Computed values

When Rb2KInI2Br2 (space group P2/m) is calculated with PET-OMat-S (machine-learned potential), the shear modulus (Hill average) is 5.65 GPa, the Young's modulus (Hill average) is 14.54 GPa, the highest zone-centre vibration of the computed cell is 117.2 cm⁻¹, the energy of mixing from Rb2KInBr4 and Rb2KInI4 in the P2/m structure is 11.50 meV/atom, the Poisson's ratio (Hill average) is 0.288 and the longitudinal speed of sound in a polycrystal is 2.356 km/s.
When Ba3I2N4Sr (space group P1) is calculated with PET-OMat-S (machine-learned potential) (remark: without LO-TO splitting), the highest zone-center phonon frequency is 1255 cm⁻¹.
When RbMgN3O6 (space group R3) is calculated with PBEsol (remark: doubtful), the hole mass (harmonic mean over directions) is 3.521 m_e.
We ran PET-OMat-S (machine-learned potential) on indium(III) oxide (In2O3) (space group R-3) and found that its volume is 14.1 Å³ per atom. Experiment gives In2O3 (R-3c) a volume of 12.61 Å³/atom (diffraction).
We ran WC on TaRh2Zn (space group Fm-3m) and found that its density of states within about 0.2 eV of the Fermi level is 0.746 states/eV per atom and its mean Fermi velocity is 2.946 10⁵ m/s.
When AgNb5 (space group Cmmm) (-1.5% uniaxial strain parallel to [100]) is calculated with HSE06, the density of states within about 0.2 eV of the Fermi level is 0.768 states/eV per atom, the energy relative to the unstrained cell is 0.921 meV/atom and the uniaxial stress, positive in tension is -0.565 GPa.
We ran r2SCAN+SOC on W3Zn2CdIn6 (space group Fmmm) (on the lattice of W3Zn2CdAl6) and found that its density of states within about 0.4 eV of the Fermi level is 0.133 states/eV per atom.
When CuPd2Pt3 (space group P-3m1) is calculated with EAM (force field), the volume is 14.2 Å³ per atom.
When Hf2TaTiN2 (space group Amm2) is calculated with OFR2, the formation energy is -1.32 eV per atom.
When As3Be2PPbSn (space group P1) is calculated with MACE-MPA-0 (machine-learned potential), the formation energy is -0.11 eV per atom.
When F6SrZn2 (space group P-31m) (-2% uniaxial strain parallel to [1-100]) is calculated with HSE06+BSE, the binding energy of the lowest direct exciton is 1.735 eV, the energy of the lowest bright exciton is 5.951 eV and the refractive index at 589 nm with excitons is 1.522.
We ran MACE-MPA-0 (machine-learned potential) on B2CaGeO6 (space group R-3) and found that its bulk modulus is 124 GPa.
When Fe2NiPt5 (space group I4/mmm) ((001) plane strained biaxially by -1.2%) is calculated with MACE-MPA-0 (machine-learned potential), the volume is 14.3 Å³ per atom.
We ran r2SCAN+SOC on Ba2Ca7Mg2Sr (space group I4mm) and found that its formation energy is 0.00 eV per atom.
We ran B3LYP on Br2Cd2Cl4CsK (space group I4/mmm) and found that its calculated band gap is 2.75 eV.
When Sc2AlSi2 (space group P4/mbm) is calculated with r2SCAN, the volume is 17.3 Å³ per atom.
We ran MACE-MPA-0 (machine-learned potential) on CaO6PbSrZr (space group R3) (+0.8% uniaxial strain parallel to [1-100]) and found that its energy relative to the unstrained cell is 0.450 meV/atom and its uniaxial stress, positive in tension is 1.237 GPa.
We ran LDA on C2NaO2 (space group C2/m) and found that its mean electron effective mass is 2.52 electron masses.
We ran HSE06 on Al2AsIn2PSb2 (space group Fmm2) (under uniaxial strain of +2% in the [100] direction, other dimensions fixed) and found that its lowest optical phonon at the zone centre (negative if imaginary) is 65.79 cm⁻¹.
When alpha-nitrogen (space group Pa-3) (under 4.5 GPa pressure) is calculated with SevenNet-0+D3(BJ) (machine-learned potential), the volume is 14.6 Å³ per atom.
We ran PET-OMAD-S (machine-learned potential) on AlGa2Zr6 (space group P-62m) and found that its shear modulus (Hill average) is 32.84 GPa, its Young's modulus (Hill average) is 88.60 GPa, its elastic constant C11 is 143.6 GPa, its elastic constant C12 is 75.76 GPa, its elastic constant C13 is 85.31 GPa and its elastic constant C33 is 107.7 GPa.
We ran PBEsol on AlGaHf4Ni4Sb2 (space group I-4) (remark: doubtful) and found that its mean electron effective mass is 0.53 electron masses.
When Pb2SSe2Sn (space group P-3m1) is calculated with optB88-vdW (remark: doubtful), the hole mass (harmonic mean over directions) is 0.118 m_e.
We ran BLYP on Na2Bi2O2SSe (space group P4mm) (-1.5% uniaxial strain along [001]) and found that its calculated smallest direct gap is 1.121 eV.